First-principles data

With optB88-vdW, we obtain for the (010) surface of orthorhombic BaI2 (8.2 Å thick film) an electron affinity (EA) of 3.01 eV.

With r2SCAN meta-GGA, we obtain for neutral lithium in an interstitial position in tetragonal Ba2CaWO6 [I4/m, #87] (supercell of 30 atoms) a calculated max. energy gap near EF of 3.405 eV and a calculated energy gap between occupied and unoccupied states of 0.000 eV. As measured, undoped Ba2CaWO6 (I4/m) has an optical gap of 3.6 eV (at room temperature, from the onset of optical absorption).

Calculations on hexagonal HfNb5N6 [P-6m2, #187] with DFT (PBEsol) yield an E_form of -1.45 eV/atom.

Calculations on the (10-10) surface of wurtzite MgTe [P63mc, #186] (4.0 Å thick film) with DFT (PBE) yield a surface energy of 0.25 J/m².

With HSEsol, we obtain for a two-dimensional crystal of BiSbTe3 an ionization potential of 5.62 eV.

Calculations on the (100) surface of orthorhombic BiSbSe3 [Pnma, #62] (11.6 Å thick film) with DFT (PBE) yield a calculated E_gap of 0.96 eV.

With DFT (PBEsol), we obtain for the (010) surface of monoclinic TiMoSi2 [P21/m, #11] (6.0 Å thick film) an average DOS within approximately ±0.2 eV of the Fermi level of 0.791 states/eV per atom.

Calculations on MgCdO2 [P-4m2] with r2SCAN0 (remark: doubtful: it includes the strain energy of another functional's geometry) yield a ΔE_mix vs. F-43m CdO and F-43m MgO of 8.177 meV per atom.

With mBJ, we obtain for a germanium atom occupying an indium lattice site in monoclinic YScInN3 [C2/m, #12] (Ge doping level: 25%) a calculated max. energy gap near EF of 1.789 eV and a calculated energy gap between occupied and unoccupied states of 0.000 eV.

With DFT (PBE), we obtain for the (11-20) surface of rhombohedral Au2InSnBi2 [R3m, #160] (9.4 Å thick film) an electron work function of 4.09 eV.

With DFT (PBEsol), we obtain for Mo3Co2Si3 [Cmcm] an average DOS within approximately ±0.4 eV of the Fermi level of 0.807 states/eV per atom.

Calculations on a neutral Cr vacancy in CaCrF4 [I4/mcm] (24-atom cell) with BLYP yield a calculated energy gap between occupied and unoccupied states of 0.473 eV.